DFT results

PBE against the same mixture run on NaCu3O4 [Pm-3n], compare: mixture finished: E(compound) − E(competing-phase mixture) in DFT-PBE = 26 meV per atom
PBE run on ZnS₂O₇ [C2] finished: density ρ = 3.17 g/cm^3, energy above the convex hull of competing phases = 35 meV per atom, E_coh = 4.16 eV/atom
PBE run on NbVP [Pnma] finished: magnetic moment per atom = 0.00 Bohr magnetons per atom
r2SCAN run on Rb₂VO₂(AsO₄) [P1̄] finished: volume = 20.0 Å³ per atom
PBE run on Ta3Ir2Si3 [Cmcm] finished: density ρ = 13.77 g/cm^3, energy above the convex hull of competing phases = 82 meV per atom, E_coh = 7.26 eV/atom, density of states at the Fermi energy = 0.55 per eV per atom
HSE06 run on NaAlP₈ [P1̄] finished: calculated minimum vertical gap between the valence and conduction bands = 1.30 eV
r2SCAN run on Li2C2O4 [C2/m] finished: volume = 10.3 Å³ per atom
r2SCAN run on LaRuSi [P4/nmm] finished: density ρ = 6.87 g/cm^3, energy above the convex hull of competing phases = -39 meV per atom, density of states at the Fermi energy = 0.72 per eV per atom
r2SCAN run on MnPt [P4/mmm] finished: volume = 14.7 Å³ per atom; vs observed: volume 14.66 Å³/atom (diffraction)
PBE run on CaB₂O₄ [Cc] finished: density ρ = 3.23 g/cm^3, E_coh = 6.50 eV/atom; vs observed: CaB2O4 (calciborite, Pccn): density 2.88 g/cm³
rev-vdW-DF2 run on ZrCl [P-3m1] finished: volume = 22.0 Å³ per atom; vs observed: ZrCl (R-3m): volume 22.37 Å³/atom (diffraction)
r2SCAN run on FeGeN2 [Pna21] finished: E_f = -0.10 eV/atom